Calculated properties

Sc4Sb3Te in Cmmm | DFT-r2SCAN | atomic volume: 25.4 Å³ per atom
CoBe4 in I4/m | OFR2 | atomic volume: 8.1 Å³ per atom
WRu3 in P63/mmc | DFT-r2SCAN | atomic volume: 14.0 Å³ per atom
Ge3P4 in P-43m | DFT-r2SCAN | atomic volume: 20.4 Å³ per atom
shandite-type Rh3Sn2S2 | r2SCAN+rVV10 | atomic volume: 17.5 Å³ per atom
MgAl10GeN12 in P-42m | DFT-HSE06 | atomic volume: 10.6 Å³ per atom
TmTaO4 in P2/c | r2SCAN+rVV10 | atomic volume: 11.7 Å³ per atom
monoclinic BiMnO3 in C2/c | r2SCAN+U | atomic volume: 12.5 Å³ per atom
pyrochlore Cd2Nb2O7 | HSEsol | atomic volume: 12.4 Å³ per atom [measured: volume 12.67 Å³/atom (diffraction)]
Ti3NbAl2 in P-3m1 | r2SCAN+rVV10 | atomic volume: 16.5 Å³ per atom
BeAl2S4 in I-4 | DFT-r2SCAN | atomic volume: 19.1 Å³ per atom
Sc2TeSe2 in Fddd | r2SCAN+rVV10 | atomic volume: 25.9 Å³ per atom
Y4Bi3Te in I4/mmm | r2SCAN+rVV10 | atomic volume: 30.6 Å³ per atom
Ti3GeO8 in I-42m | DFT-r2SCAN | atomic volume: 9.6 Å³ per atom
Nd3ZnO in I4/mcm, no spin | DFT-r2SCAN | atomic volume: 23.5 Å³ per atom
Mn2FeAl4 in C2/m | DFT-r2SCAN | atomic volume: 13.7 Å³ per atom
SnSb3 in R-3m | r2SCAN+rVV10 | atomic volume: 29.9 Å³ per atom
Cs2LiNbSe4 in Fddd | r2SCAN+rVV10 | atomic volume: 34.5 Å³ per atom
ZnAlCrO4 in P4122 | r2SCAN+U | atomic volume: 9.9 Å³ per atom
Mg2CdTe3 in Cc | DFT-HSE06 | atomic volume: 34.3 Å³ per atom
Ag2In in P42/mnm | DFT-r2SCAN | atomic volume: 19.0 Å³ per atom
Cd2MoO4(SeO3) in P21 | DFT-HSE06 | atomic volume: 16.5 Å³ per atom
monoclinic BaBiO3 in C2/m | r2SCAN+rVV10 | atomic volume: 16.4 Å³ per atom [measured: volume 16.42 Å³/atom (diffraction)]
Ba3O2Cl in C2/m | DFT-r2SCAN | atomic volume: 32.5 Å³ per atom